DFT-r2SCAN predicts that Rb6Na2Sb2S9 [P-3m1] has a volume of 39.1 Å³/atom.
at 0 K, PBEsol gives GeB5O7F3 [Cc] a largest clamped Pockels coefficient r of 9.02 pm/V, a largest clamped n³r of 44.5 pm/V and a largest clamped n³r over the permittivity along the field of 5.29 pm/V.
DFT-HSE06 predicts that TlSbS2 [Pm] has a calculated least direct gap of 1.08 eV. As measured, TlSbS2 (P-1) has a smallest direct gap of 1.69 eV (300 K, reflectivity).
DFT-r2SCAN gives zinc-blende CdTe [F-43m] a density of 5.66 g/cm³, an energy above competing phases of -336 meV/atom and a cohesive energy of 2.24 eV/atom. Measurements on it find a density of 5.86 g/cm³ (300 K) and a cohesive energy of 2.08 eV per atom (zincblende).
DFT-r2SCAN gives TlPb3SeS3 [Pm-3m] a density of 7.71 g/cm³, an energy above competing phases of 45 meV/atom, a cohesive energy of 3.29 eV/atom and a states at Fermi level of 0.25 per eV per atom.
DFT-r2SCAN gives Na5Ge(PO4)3 [R32] an electronic permittivity of 2.50, a lowest optical vibration of 40 cm⁻¹, a highest vibration at Γ, with the longitudinal shift of 1187 cm⁻¹ and a polar coupling factor 1/ε∞ − 1/ε0 of 0.317.
DFT-HSE06 gives Bi4O7 [P-1] a calculated least direct gap of 2.29 eV and a calculated band gap with spin-orbit coupling of 2.13 eV. Experimentally, it has a band gap of 1.89 eV (optical gap quoted from earlier work).
r²SCAN+rVV10 gives ThTi2O6 [C2/m] a volume of 12.8 Å³/atom. Experimentally, it has a volume of 12.84 Å³/atom (diffraction).
DFT-PBEsol predicts that LuScRuPt [F-43m] has a resistivity at 300 K of a square wire 8 nm wide of 19.9 μΩ cm.
DFT-HSE06 predicts that TcO2F3 [P21/c] has a calculated band gap of 4.32 eV.
phonons alone in r²SCAN, at 300 K gives LiMgPdSn [F-43m] a mean free path of electrons at 300 K in r2SCAN of 15.2 nm.
r²SCAN, of the electrons alone, at long wavelengths gives TlAgCdSe2 [P3m1] a birefringence of 0.015 and a refractive index of 3.062.